Computed values

* MnAs2 (#58): SevenNet-0 (machine-learned potential) lowest optical phonon at the zone centre (negative if imaginary) 68.67 cm⁻¹
* Hf2CCd (R3m), on the lattice of Hf2CSn: r2SCAN density of states within about 0.2 eV of the Fermi level 0.540 states/eV per atom, mean Fermi velocity 3.903 10⁵ m/s, Drude plasma energy (mean over directions) 3.990 eV, Drude plasma energy (in the basal plane) 4.565 eV, Drude plasma energy (along c) 2.467 eV, resistivity times mean free path, ρλ (mean over directions) 15.46 10⁻¹⁶ Ω m²
* V3WSi2C2 (#156), lattice fixed to that of V3WAl2C2: r2SCAN phonon-limited resistivity at 300 K 73 μΩ cm
* In2B5P3As4 (#160): HSE06 (remark: doubtful: this method may have relaxed the cell to another structure than the given one) volume 17 Å³/atom
* CsK2Rb2F5 (#12): PBEsol+D3(BJ) mean electron mass 0.46 m_e
* AgCd2InS4 (I-42m): PBEsol lowest optical phonon at the zone centre (negative if imaginary) 43.23 cm⁻¹
* WPt2Cu (P4/mmm): PET-OMat-S (machine-learned potential) bulk modulus 213 GPa
* TaNb3W2Zn2 (#107): HSE06 bulk modulus 191 GPa
* GaAl2BP4 (#160), -1.2% equibiaxial strain in (0001): HSE06 calculated smallest direct gap 1.899 eV
* CoMg (#221): optPBE-vdW net moment 0.3 μB/atom
* In5AlN3P3 (#156), shear strain of +5.4% between the [0001] and [1-100] directions: PET-OMat-S (machine-learned potential) lowest optical phonon at the zone centre (negative if imaginary) 22.82 cm⁻¹
* CsRb2Au3As2 (#166): PBEsol elastic Debye temperature 125.8 K
* MgCdZn3Te5 (#160): r2SCAN volume 31 Å³/atom
* Si3Te4 (#166), lattice fixed to that of Ge3Te4: r²SCAN+rVV10 mean distance to the nearest neighbour 2.776 Å, mean distance from the Si site to its 6 nearest neighbours 2.851 Å
* LiAsSe2 (R3m): LAK volume 23 Å³/atom; vs expt.: LiAsSe2 (Cc): volume 21.74 Å³/atom (100 K, diffraction)
* CsRbLi3Br5 (#8): WC hole mass (harmonic mean over directions) 1.176 m_e, shear modulus (Hill average) 7.88 GPa, Young's modulus (Hill average) 20.26 GPa, Poisson's ratio (Hill average) 0.286, longitudinal speed of sound in a polycrystal 2.697 km/s
* Ta5NbAs2P4 (#1): PBEsol volume 16 Å³/atom
* wurtsalt ZnZrN2 (#156), +3% equibiaxial strain in (0001): r2SCAN strain normal to the (0001) plane -1.552 %
* Cs2ThCl5I (#107): AK13 calculated band gap 3.9 eV
* In3GaAlP5 (Imm2): optB88-vdW hole mass (harmonic mean over directions) 0.185 m_e
* Sc2HfZn6 (P6/mmm): rVV10 (remark: doubtful: it includes the strain energy of another functional's geometry) energy of formation -0.3 eV/atom
* Mg2SeTe (#160), -2.4% equibiaxial strain in (0001): PBEsol on HSE06 bands with spin–orbit coupling electron mobility at 300 K (mean over directions) 335.8 cm²/(V s), electron mobility at 300 K (in the strained plane, on average) 316.5 cm²/(V s), electron mobility at 300 K (normal to the strained plane) 374.4 cm²/(V s), hole mobility at 300 K (mean over directions) 42.47 cm²/(V s), hole mobility at 300 K (in the strained plane, on average) 62.82 cm²/(V s), hole mobility at 300 K (normal to the strained plane) 1.768 cm²/(V s)
* LiScSe2 (P-3m1): PBEsol static permittivity 21
* ZrTiZn (#107): PBEsol lowest optical phonon at the zone centre (negative if imaginary) 160.1 cm⁻¹
* CaSnPbTe3 (Imm2): PBEsol hole mass (harmonic mean over directions) 0.128 m_e, shear modulus (Hill average) 24.97 GPa, Young's modulus (Hill average) 63.00 GPa, Poisson's ratio (Hill average) 0.262, longitudinal speed of sound in a polycrystal 3.464 km/s
* In5P4Sb (#119), -3% equibiaxial strain in (001): GFN1-xTB (tight binding) lowest optical phonon at the zone centre (negative if imaginary) -28.04 cm⁻¹
* IrSi2 (#58): PET-OMat-S (machine-learned potential) elastic Debye temperature 392.3 K
* MgZnO2 (P3m1), +3% uniaxial strain along [0001]: r²SCAN+D3(BJ) calculated band gap 2.2 eV; vs expt.: MgZnO2 (alloy, P63mc): band gap 4.5 eV (film)
* yuanjiangite (AuSn), +2.4% biaxial (0001) strain at constant perpendicular cell length: HSE06 calculated band gap 0.0 eV; vs expt.: unstrained AuSn (B8_1, P63/mmc): band gap 0 eV (a metal, no gap)
* Ti2Cd (#139), lattice fixed to that of Ti2Ir: WC density of states within about 0.2 eV of the Fermi level 0.950 states/eV per atom, mean Fermi velocity 2.856 10⁵ m/s
* 2H delafossite AgAlO2, +1.5% axial strain in the [1-100] direction: DD-RSH-CAM calculated band gap 3.4 eV; vs expt.: unstrained AgAlO2 (orthorhombic β, Pna21): band gap 2.95 eV
* Zn3STe2 (#36): PET-OMAD-S (machine-learned potential) lowest optical phonon at the zone centre (negative if imaginary) 43.29 cm⁻¹, mean lattice thermal conductivity at 300 K 8.102 W/(m K), mean lattice thermal conductivity at 300 K with a single isotope of each element 8.498 W/(m K)